* Ta4AlC3 in P63/mmc: PBE+D3 (remark: without LO-TO splitting) ω_max(Γ) 727 cm^-1 [experimental value: highest zone-centre phonon 685 cm⁻¹ (α, highest Raman-active mode, E1g, Raman spectroscopy)]
* orthorhombic Mg3(BO3)2 in #58: BLYP computed smallest valence-to-conduction band separation at the same k-point 5.49 eV
* tetragonal La10OSe14 in #142: r2SCAN+rVV10 ΔH_f -2.47 eV atom⁻¹
* YB4 in P4/mbm: r2SCAN+rVV10 volume per atom 10.1 Å^3/atom [experimental value: volume 10.16 Å³/atom (diffraction)]
* full-Heusler Ni2ZrSn: r2SCAN P-wave velocity 5.15 km/s, shear sound velocity 2.47 km/s, Θ_D 329 K [experimental value: Debye temperature 318 K (calorimetric, low-temperature specific heat)]
* rock salt LuN: rev-vdW-DF2 length of lattice vector a 4.737 Å [experimental value: a = 4.74 Å (B1)]
* Fe2SiO4 in Pnma: r2SCANh shear modulus of a randomly oriented polycrystal 49.5 GPa, polycrystalline Young's modulus E 133 GPa, orientation-averaged Poisson's ratio 0.346, second-order elastic constant C11 175 GPa, second-order elastic constant C12 102 GPa, second-order elastic constant C13 102 GPa [experimental value: shear modulus 50.9 GPa (olivine, single crystal, 298 K, Hill average of single-crystal constants, resonance), Young's modulus 141 GPa (296 K, from the bulk modulus and Poisson's ratio measured by Chung), Poisson's ratio 0.336 (300 K, isotropic, derived from measured elastic moduli)]
* orthorhombic Cr2SiO4 in #70: MS2 length of lattice vector a 5.679 Å, lattice constant b 9.645 Å, c-axis length 11.078 Å [experimental value: a = 5.701, b = 9.585, c = 11.165 Å (diffraction, on the paper's own axes)]
* olivine-type Cd2GeO4 in #62: revTPSS length of lattice vector a 11.263 Å, lattice constant b 6.610 Å, c-axis length 5.252 Å [experimental value: a = 11.12, b = 6.57, c = 5.19 Å (diffraction, on the paper's own axes)]
* luberoite (Pt5Se4): rev-vdW-DF2 length of lattice vector a 6.645 Å, lattice constant b 4.655 Å, c-axis length 11.234 Å, crystallographic angle β 101.42 degrees [experimental value: a = 6.577, b = 4.61, c = 11.122 Å (X-ray diffraction, on the paper's own axes)]
* monoclinic BiVO2(SeO3)2 in #14: PBE+D3 ΔH_f -1.36 eV atom⁻¹
* pyrite-type PtSb2 in Pa-3: HSE06 volume per atom 22.4 Å^3/atom [experimental value: volume 22.28 Å³/atom (diffraction)]
* monoclinic NaAsS2 in #14: PBEsol computed energy gap 1.27 eV [experimental value: band gap 2.23 eV]
* monoclinic Li2In2SiSe6 in #9: r2SCAN length of lattice vector a 12.756 Å, lattice constant b 7.451 Å, crystallographic angle β 109.71 degrees [experimental value: a = 12.621, b = 7.379, c = 12.58 Å (single crystal, 296 K, single-crystal diffraction, on the paper's own axes)]
* AlB2-type TiB2: vdW-DF-cx volume per atom 8.5 Å^3/atom [experimental value: volume 8.59 Å³/atom (diffraction)]
* C15 LuFe2 in #227: PBE volume per atom 15.2 Å^3/atom
* Cs2ZnSn3Se8 in P212121: PBEsol ΔH_f -0.65 eV atom⁻¹
* monoclinic NbS2Cl2 in #12, on the r2SCAN+rVV10 structure: HSE06 with spin-orbit coupling computed smallest valence-to-conduction band separation at the same k-point 2.40 eV
* scheelite-type ZrGeO4: r2SCAN, Reuss's bound at 300 K incompressibility 217 GPa [experimental value: bulk modulus 238 GPa]
* bixbyite Dy2O3, on the r2SCAN structure: G0W0 from r2SCAN (remark: 4f levels left out) computed smallest valence-to-conduction band separation at the same k-point 6.10 eV [experimental value: band gap 4.9 eV]
* B2 LuIr in Pm-3m: r2SCAN0 ΔH_f -1.14 eV atom⁻¹ [experimental value: formation enthalpy -171 kJ/mol (298 K, high temperature calorimetry)]
* skutterudite RhSb3: r2SCAN+D4 second-order elastic constant C33 200 GPa, second-order elastic constant C44 53.4 GPa, second-order elastic constant C66 53.4 GPa
* cubic GaMo4S8 in #216: HSE06+D3 length of lattice vector a 9.593 Å [experimental value: a = 9.74 Å (diffraction)]
* NaCl-type YbSe: r2SCAN+D3 volume per atom 24.1 Å^3/atom [experimental value: volume 26.09 Å³/atom (diffraction)]